Task: estimate the r2SCAN result for ScTi5N6 (space group C2/m).
Answer: volume 10 Å³ per atom

Task: estimate the r2SCAN result for AlIn3Zn4P4Te4 (space group R3m).
Answer: volume 26 Å³ per atom

Task: estimate the r2SCAN+U result for Cd2Ni3TeO8 (space group P4332).
Answer: volume 12 Å³ per atom

Task: estimate the HSE06+D3 result for chalcopyrite cadmium tin diarsenide.
Answer: volume 27 Å³ per atom

Q: What does r2SCAN give for B2 TiZn (space group Pm-3m)?
A: The volume is 15 Å³ per atom.

Q: What does r2SCAN+U give for CaCuPt2O6 (space group C2/m)?
A: The volume is 11 Å³ per atom.

Q: What does r2SCAN give for Ta2Os3IrZn2 (space group Pn-3m)?
A: The volume is 15 Å³ per atom.

Q: What does HSE06 give for Li2PtC6 (lithium platinum carbide) (space group R-3m)?
A: The volume is 16 Å³ per atom.

Q: What does r2SCAN give for MgBeO2 (magnesium beryllium oxide) (space group I-42d)?
A: The volume is 9 Å³ per atom.

Q: What does HSE06 give for MnGe3O8 (space group Cmmm)?
A: The volume is 9 Å³ per atom.

Q: What does HSE06 give for AgGaTe2 (space group I-42d)?
A: The volume is 31 Å³ per atom.
In experiments on it, the volume is 29.51 Å³/atom (diffraction).

Q: What does r2SCAN+D4 give for brannerite cadmium metavanadate?
A: The volume is 12 Å³ per atom.
Measurements on CdV2O6 (C2/m) find a volume of 12.01 Å³/atom (diffraction).

Q: What does PBEsol give for delafossite RhAgO2?
A: The volume is 12 Å³ per atom.

Q: What does r2SCAN give for MgZn3O4 (magnesium zinc oxide) (space group P3m1)?
A: The volume is 12 Å³ per atom.

Q: What does r2SCAN give for CuGaS2 (copper gallium disulfide) (space group Pca21)?
A: The volume is 19 Å³ per atom.
When CuGaS2 (I-42d) is measured, the volume is 18.75 Å³/atom (diffraction).

Q: What does r2SCAN give for LaCaSiI3 (space group P3m1)?
A: The volume is 37 Å³ per atom.

Task: estimate the r2SCANh result for orthorhombic CuSrO2.
Answer: volume 14 Å³ per atom

Q: What does r2SCAN give for GaScYSbO7 (space group Ima2)?
A: The volume is 12 Å³ per atom.

Task: estimate the HSE06 result for Bi2LaO3Cl3 (space group P4/nmm).
Answer: volume 20 Å³ per atom

Q: What does r2SCAN give for AlZnSbTe (space group R3m)?
A: The volume is 29 Å³ per atom.

Task: estimate the r2SCAN result for CsBa2Pd2Si15 (space group F-43m).
Answer: volume 21 Å³ per atom

Q: What does r2SCAN+U give for NiCaSi2O6 (space group C2/c)?
A: The volume is 11 Å³ per atom.
Experiment gives NiCaSi2O6 (C2/c) a volume of 10.88 Å³/atom (diffraction).

Task: estimate the r2SCAN result for BaAuO2 (space group P4/mmm).
Answer: volume 17 Å³ per atom

Q: What does r2SCAN give for AgMgScSe3 (silver magnesium scandium selenide) (space group R3m)?
A: The volume is 23 Å³ per atom.

Task: estimate the r2SCAN+rVV10 result for TlSbO2 (space group C2/c).
Answer: volume 20 Å³ per atom

Q: What does r2SCAN+rVV10 give for Pd2Se3 (palladium selenide) (space group Pmmn)?
A: The volume is 24 Å³ per atom.

Task: estimate the r2SCAN result for Sc2O3 (scandium(III) oxide) (space group Pna21).
Answer: volume 12 Å³ per atom
Experiment gives Sc2O3 (Ia-3) a volume of 11.92 Å³/atom (diffraction).

Q: What does r2SCAN give for Bi2DyO4Cl (space group P4/mmm)?
A: The volume is 17 Å³ per atom.
Experimentally, it has a volume of 16.52 Å³/atom (diffraction).

Q: What does r2SCAN give for CsGeBi (space group Pnma)?
A: The volume is 44 Å³ per atom.

Task: estimate the r2SCAN+rVV10 result for In2SbSe2 (space group C2/m).
Answer: volume 28 Å³ per atom

Task: estimate the r2SCAN result for BiSnPtIr2Hf2ScTe (space group Cm).
Answer: volume 22 Å³ per atom

Task: estimate the r2SCAN+U+rVV10 result for Mg3NiO4 (magnesium nickel oxide) (space group R-3m).
Answer: volume 9 Å³ per atom